First-principles data

Crystal & Symmetry & Case & observed & Method & Remark & Result \\
\hline
NiAgCu2 & P21/m & - & - & PBEsol & - & lattice constant a 4.546 Å; lattice constant b 2.639 Å; lattice constant c 8.496 Å; density 9.731 g/cm³; mean distance to the nearest neighbour 2.507 Å; β of the conventional cell 100.5 ° \\
Ru$_3$Mo$_2$ & P-3m1 & at 2.5 GPa & - & r2SCAN & - & lattice constant a 2.723 Å; lattice constant c 22.40 Å; density 11.43 g/cm³; mean distance to the nearest neighbour 2.666 Å; shortest distance from Mo to its first shell of neighbours 2.691 Å; longest distance from Mo to its first shell of neighbours 2.935 Å \\
SnRb$_4$O$_4$ & P-1 & +2% uniaxial strain along [100] & SnRb4O4 (P-1): a = 6.773, b = 6.776, c = 10.122 Å (diffraction, on the paper's own axes) & PBE & - & lattice constant a 7.046 Å; lattice constant b 7.003 Å; lattice constant c 10.11 Å; density 4.058 g/cm³; mean distance to the nearest neighbour 2.367 Å; shortest distance from Rb to its first shell of neighbours 2.797 Å \\
HfZr3Si4S4 & I4mm & - & - & r2SCAN & - & lattice constant a 5.016 Å; lattice constant c 16.17 Å; density 5.654 g/cm³; mean distance to the nearest neighbour 2.606 Å \\
SnCdZn$_3$Ag$_3$ & Pmm2 & -0.8% biaxial strain in the (100) plane & - & PBEsol & - & lattice constant a 3.146 Å; lattice constant b 8.433 Å; lattice constant c 5.371 Å; density 8.751 g/cm³; mean distance to the nearest neighbour 2.715 Å; shortest distance from Sn to its first shell of neighbours 3.014 Å \\
AsNbO$_4$ & Pna2$_1$ & +0.8% uniaxial strain along [001] & - & PBEsol & - & lattice constant a 5.438 Å; lattice constant b 4.890 Å; lattice constant c 11.91 Å; density 4.862 g/cm³; mean distance to the nearest neighbour 1.857 Å; shortest distance from Nb to its first shell of neighbours 1.845 Å \\
CuZnS2 & Pmc21 & -0.75% uniaxial strain along [100] & - & PBE & - & lattice constant a 3.699 Å; lattice constant b 6.530 Å; lattice constant c 6.276 Å; density 4.229 g/cm³; mean distance to the nearest neighbour 2.289 Å; shortest distance from S to its first shell of neighbours 2.272 Å \\
Cd3SeTe2 & Imm2 & +1.5% biaxial strain in the (001) plane & - & PBEsol & - & lattice constant a 4.570 Å; lattice constant b 13.70 Å; lattice constant c 6.206 Å; density 5.739 g/cm³; mean distance to the nearest neighbour 2.706 Å; shortest distance from Se to its first shell of neighbours 2.648 Å \\
ReSnTe$_4$ & P-6m2 & at 4 GPa & - & rev-vdW-DF2 & - & lattice constant a 3.532 Å; lattice constant c 14.05 Å; density 8.921 g/cm³; mean distance to the nearest neighbour 2.904 Å; mean distance from the Sn site to its 6 nearest neighbours 3.110 Å \\
LiSr4Mg & I422 & - & - & PBEsol & - & lattice constant a 8.585 Å; lattice constant c 6.935 Å; density 2.480 g/cm³; mean distance to the nearest neighbour 3.585 Å; shortest distance from Sr to its first shell of neighbours 3.643 Å; longest distance from Sr to its first shell of neighbours 4.532 Å \\
YSbTe$_4$ & P-6m2 & at 4.5 GPa & - & PBE & - & lattice constant a 4.133 Å; lattice constant c 12.25 Å; density 6.605 g/cm³; mean distance to the nearest neighbour 3.022 Å; shortest distance from Te to its first shell of neighbours 2.989 Å; longest distance from Te to its first shell of neighbours 3.055 Å \\
Al$_8$Mo$_3$ & C2/m & - & density = 5.049 g/cm³ (monoclinic, phase stable above 1403 K, X-ray) & r2SCAN & - & lattice constant a 9.174 Å; lattice constant b 3.632 Å; lattice constant c 10.03 Å; density 5.099 g/cm³; mean distance to the nearest neighbour 2.619 Å; β of the conventional cell 100.9 ° \\
TlAgI$_2$ & I4/mcm & +1% biaxial strain in the (001) plane & unstrained TlAgI2 (I4/mcm): a = 8.35, c = 7.66 Å (300 K, X-ray diffraction) & PBEsol & - & lattice constant a 8.288 Å; lattice constant c 7.503 Å; density 7.294 g/cm³; mean distance to the nearest neighbour 3.014 Å; shortest distance from I to its first shell of neighbours 2.827 Å; longest distance from I to its first shell of neighbours 2.827 Å \\
ReFe$_3$O$_6$ & P2$_1$/c & - & - & PBE+U & - & lattice constant a 5.373 Å; lattice constant b 5.320 Å; lattice constant c 9.445 Å; β of the conventional cell 124.2 ° \\
Ge$_3$SeTe$_2$ & C2/m & - & - & r2SCAN & - & lattice constant a 7.166 Å; lattice constant b 12.43 Å; lattice constant c 7.164 Å; density 6.099 g/cm³; mean distance to the nearest neighbour 2.883 Å; β of the conventional cell 109.5 ° \\
SnPtS2Te2 & P2/m & -0.75% biaxial strain in the (001) plane & - & PBEsol & doubtful & lattice constant a 5.572 Å \\
GaInS$_3$ & C2/m & -0.5% biaxial strain in the (001) plane & - & r2SCAN & - & lattice constant a 16.38 Å; lattice constant b 3.755 Å; lattice constant c 7.206 Å; density 4.299 g/cm³; mean distance to the nearest neighbour 2.336 Å; shortest distance from In to its first shell of neighbours 2.548 Å \\
alpha-AlLiO$_2$ & - & +1.6% uniaxial strain along [1-100] & unstrained AlLiO2 (α, R-3m): a = 2.799, c = 14.18 Å, density = 3.41 g/cm³ & PBE & - & lattice constant a 2.861 Å; lattice constant c 14.34 Å; density 3.263 g/cm³; mean distance to the nearest neighbour 1.977 Å; shortest distance from Al to its first shell of neighbours 1.930 Å; longest distance from Al to its first shell of neighbours 1.956 Å \\
Nb5N6 & P63/mcm & - & a = 5.193, c = 10.38 Å (diffraction) & PBE & - & lattice constant a 5.225 Å; lattice constant c 10.40 Å; density 7.407 g/cm³; mean distance to the nearest neighbour 2.156 Å; shortest distance from Nb to its first shell of neighbours 2.145 Å; longest distance from Nb to its first shell of neighbours 2.199 Å \\
Al2TeS & Fmmm & - & - & r2SCAN & - & lattice constant a 6.260 Å; lattice constant b 11.21 Å; lattice constant c 11.74 Å; density 3.446 g/cm³; mean distance to the nearest neighbour 2.566 Å; shortest distance from S to its first shell of neighbours 2.252 Å \\
NiPbBO$_4$ & Ccc2 & - & - & PBE+U & - & lattice constant a 8.467 Å; lattice constant b 16.02 Å; lattice constant c 6.160 Å \\
ordered W$_{0.25}$Mo$_{0.75}$N & Imm2 & - & - & LDA & - & lattice constant a 2.836 Å; lattice constant b 11.30 Å; lattice constant c 4.911 Å; density 11.14 g/cm³; mean distance to the nearest neighbour 2.149 Å; shortest distance from Mo to its first shell of neighbours 2.153 Å \\
ordered Ga$_{0.75}$Al$_{0.25}$N & P3m1 & at 10 GPa & - & PBEsol & - & lattice constant a 3.115 Å; lattice constant c 10.12 Å; density 5.707 g/cm³; mean distance to the nearest neighbour 1.895 Å; shortest distance from Al to its first shell of neighbours 1.867 Å; longest distance from Al to its first shell of neighbours 1.884 Å \\
NaMnVO5 & Pmn21 & - & - & PBE+U & - & lattice constant a 3.663 Å; lattice constant b 4.972 Å; lattice constant c 11.48 Å \\
GaInO$_3$ & R3c & +1.6% biaxial strain in the (11-20) plane & - & r2SCAN & - & lattice constant a 5.312 Å; lattice constant c 14.04 Å; density 6.851 g/cm³; mean distance to the nearest neighbour 1.983 Å; shortest distance from In to its first shell of neighbours 2.115 Å; longest distance from In to its first shell of neighbours 2.270 Å \\
TaPt4S10 & C2/m & - & - & PBE+D3(BJ) & - & lattice constant a 20.85 Å; lattice constant b 3.540 Å; lattice constant c 7.923 Å; density 7.791 g/cm³; mean distance to the nearest neighbour 2.398 Å; β of the conventional cell 110.8 ° \\
AgNi$_2$Mn$_3$P$_3$ & Amm2 & -1.6% biaxial strain in the (001) plane & - & PBEsol & - & lattice constant a 3.371 Å; lattice constant b 9.850 Å; lattice constant c 6.433 Å; density 7.509 g/cm³; mean distance to the nearest neighbour 2.245 Å; shortest distance from Ag to its first shell of neighbours 2.385 Å \\
ordered W$_{0.5}$Mo$_{0.5}$O$_3$ & Pmn2$_1$ & -1% biaxial strain in the (010) plane & - & r2SCAN+rVV10 & - & lattice constant a 3.683 Å; lattice constant b 13.95 Å; lattice constant c 3.794 Å; density 6.401 g/cm³; mean distance to the nearest neighbour 1.775 Å; shortest distance from O to its first shell of neighbours 1.673 Å \\
Zr$_3$HfC$_2$N$_2$ & Cm & -0.75% biaxial strain in the (100) plane & - & PBE & - & lattice constant a 10.94 Å; lattice constant b 3.256 Å; lattice constant c 5.640 Å; density 8.463 g/cm³; mean distance to the nearest neighbour 2.297 Å; shortest distance from Zr to its first shell of neighbours 2.301 Å \\
TiSO$_5$ & Pnma & at 3 GPa & TiSO5 (phase not stated) at ambient pressure: density = 2.96 g/cm³; TiSO5 (Pnma): a = 10.953, b = 5.152, c = 6.426 Å (298 K, diffraction, on the paper's own axes) & PBEsol & - & lattice constant a 11.04 Å; lattice constant b 5.200 Å; lattice constant c 6.512 Å; density 2.842 g/cm³; mean distance to the nearest neighbour 1.555 Å; shortest distance from Ti to its first shell of neighbours 1.774 Å \\
MnLaNaO$_4$ & P4/nmm & - & - & PBE+U & - & lattice constant a 3.750 Å; lattice constant c 12.93 Å \\
ordered Si$_{0.5}$Ge$_{0.5}$ & P3m1 & +1.2% biaxial strain in the (0001) plane & - & PBEsol & - & lattice constant a 3.976 Å; lattice constant c 9.580 Å; density 3.825 g/cm³; mean distance to the nearest neighbour 2.407 Å; shortest distance from Si to its first shell of neighbours 2.401 Å; longest distance from Si to its first shell of neighbours 2.426 Å \\